{"compound": "tetragonal CaHfO2S", "space_group": "P4/mmm", "system": "9 GPa", "method": "PBE0@PBE", "calculated band gap Eg [eV]": 4.63}
{"compound": "β-Mg2Si", "method": "GW (G₀W₀@PBE)", "calculated band gap Eg [eV]": 0.62, "observed": "band gap = 0.77 eV (extrapolated to 0 K)"}
{"compound": "Ge2Si3", "space_group": "C2/m", "method": "PBEsol", "calculated band gap Eg [eV]": 0.37}
{"compound": "Zr3VN4", "space_group": "Pm-3m", "system": "+0.5% biaxial strain in the (001) plane", "method": "PBE", "calculated band gap Eg [eV]": 0.00}